r2SCAN+rVV10 gives the (100) face of tetragonal Al5Co2Ni (space group I4mm) (t_film = 7.9 Å) a mean density of states in a window of roughly ±0.2 eV centred on EF of 0.497 states/eV per atom.
PBEsol predicts that a Ca_Y center (5-fold site) in orthorhombic Co2SiY5 (space group Fmmm) (site fraction 1/20) has a mean density of states in a window of roughly ±0.4 eV centred on EF of 1.016 states/eV per atom.
r²SCAN gives the (100) face of tetragonal Sb2Ti5Zn (space group I4/mcm) (t_film = 10.4 Å) a mean density of states in a window of roughly ±0.2 eV centred on EF of 1.037 states/eV per atom.
rVV10 gives Sb substituting for S (site 1 of 6) in WVS3Se (space group P3m1) (1 in 18) a substitution energy of 2.79 eV.
BEEF-vdW gives Ba3NiRu2Ir3As6 (space group F222) a mean density of states in a window of roughly ±0.4 eV centred on EF of 0.583 states/eV per atom.
optB88-vdW gives a Fe_W center (next to 4 V and 4 W) in cubic NbVW2 (space group F-43m) (doped with 25% iron) a mean density of states in a window of roughly ±0.4 eV centred on EF of 0.716 states/eV per atom.
SG4 gives tetragonal Hf4N4Nb3Ta (space group I4mm) a mean density of states in a window of roughly ±0.4 eV centred on EF of 0.480 states/eV per atom and an energy relative to the composition-weighted average of HfNbN and HfTaN in their P4/nmm forms of -0.170 meV per atom.
HSE06 gives rhombohedral BGa4P5 (space group R3m) a formation energy per atom of -0.34 eV/atom.
r2SCAN+SOC predicts that the (100) face of tetragonal Al2BaSn2 (space group P4/nmm) (t_film = 5.1 Å) has a calculated band gap of 0.00 eV.
GW (G0W0 from r2SCAN) predicts that Te substituting for S in CuCNS (space group P63mc) (1 in 8) has a calculated widest DOS gap near the Fermi level EF of 3.064 eV and a calculated E_LUMO − E_HOMO of 3.064 eV. As measured, undoped CuCNS (P63mc) has a band gap of 3.6 eV.
HISS predicts that a (001) film of Rh3Ni4 (about 12 Å thick ({100} on the underlying cubic axes), with Co for the outermost Rh) has a mean density of states in a window of roughly ±0.2 eV centred on EF of 0.248 states/eV per atom, a spin polarization near the Fermi level of -1.06 % and a largest atomic spin magnetic moment of 2.471 μB.
r²SCAN gives an O_i^{0} center in triclinic BaO12Sc2Se4 (space group P-1) (simulation box of 38 atoms) a maximum atomic displacement in the host lattice of 0.443 Å.